With spin-polarised G₀W₀@HSE06, we obtain for CoMnFe4O8 (F-43m) (start: HSE06) a margin from the conduction edge up to the lowest empty d level by G0W0 from HSE06 of 0.00 eV. Calculations on RuP3 (C2/c) with HSE06 yield a calculated band gap of 1.40 eV. With HSE06, we obtain for Ca2CuZn2Sb3 (P63mc) a calculated band gap of 0.09 eV. With r2SCAN+U, we obtain for HgZn3CrCl8 (C2) an energy of formation of -1.21 eV per atom. Calculations on AlAsO4 (P21212) with r2SCAN yield a calculated band gap of 2.52 eV. With r2SCAN, we obtain for Ca2ScFe2Si3 (Cmcm) a calculated band gap of 0.00 eV. With r2SCAN+rVV10, we obtain for Ra2CaCl6 (Fm-3m) an energy of formation of -2.81 eV per atom. Calculations on Cs2TlMoF6 (Fm-3m) with r2SCAN yield a density of 5.43 g/cm³, an energy above competing phases of -21 meV/atom and a cohesive energy of 4.13 eV/atom. In the lab, it shows a density of 5.32 g/cm³ (elpasolite, powder). With HSEsol, we obtain for KAg2I3 (P21/m) a calculated band gap of 3.24 eV. Calculations on ilmenite CoTiO3 with r2SCAN+U yield a density of 4.96 g/cm³ and an energy above competing phases of -5 meV/atom. When CoTiO3 (R-3) is measured, the density is 5 g/cm³. Calculations on NaVO3 (P4mm) with r2SCAN yield a volume of 11.6 Å³ per atom. As measured, NaVO3 (Cc) has a volume of 13.74 Å³/atom (diffraction). With r2SCAN+rVV10, we obtain for RbAlGe3O8 (P-1) a shear modulus of 46 GPa and a Young's modulus of 122 GPa. With r2SCAN, we obtain for Li6BeSiH4 (I4/mmm) a density of 1.17 g/cm³, an energy above competing phases of 123 meV/atom, a cohesive energy of 2.54 eV/atom and a states at Fermi level of 0.02 per eV per atom. With r2SCAN, we obtain for double perovskite NaLa2IrO6 a volume of 13.4 Å³ per atom. Measurements on it find a volume of 13.35 Å³/atom (diffraction). Calculations on SrInGaO4 (Pnma) (compare: mixture) with PBEsol against the same mixture yield an energy in PBEsol above the mixture of its competing phases of 9 meV per atom. Calculations on SrMnO3 (Pm-3m) with r2SCAN+U yield a bulk modulus of 189 GPa. In experiments on SrMnO3 (4-layer polytype, P63/mmc), the bulk modulus is 115.6 GPa (powder, synchrotron XRD in diamond anvil cell). With G0W0 with spin-orbit coupling, we obtain for LiBaAs7 (Ama2) a calculated band gap of 1.62 eV. Calculations on LiBiO2 (Cc) with HSE06 yield a calculated band gap of 1.88 eV. With optB86b-vdW, we obtain for ZrBr3 (C2/m) a net moment of 0.00 μB per atom. With HSE06, we obtain for Na3Lu2Nb3O12 (Ia-3d) a calculated least direct gap of 6.09 eV, a density of 5.00 g/cm³ and an energy above competing phases of 33 meV/atom. Calculations on Ca3AsN (Pnma) with r2SCAN yield a net moment of 0.00 μB per atom. Calculations on Li2MnAgP2 (P4/nmm) with r2SCAN yield a volume of 17.0 Å³ per atom. Calculations on Li6AlSn (Fm-3m) with a learned potential, on a structure that the potential relaxed and DFT didn't yield a volume by a learned potential, on a structure that it relaxed and DFT didn't of 17.75 Å³ per atom, a formation energy by a learned potential, on a structure that it relaxed and DFT didn't of -0.163 eV per atom and an energy above rivals by a learned potential, on a structure that it relaxed and DFT didn't of 159 meV per atom. Calculations on Ni2Al (Cmmm) with derived from the RPA on formation and cohesion (on PBEsol's orbitals) yield a heat of formation per weight by the RPA of 0.901 kJ/g.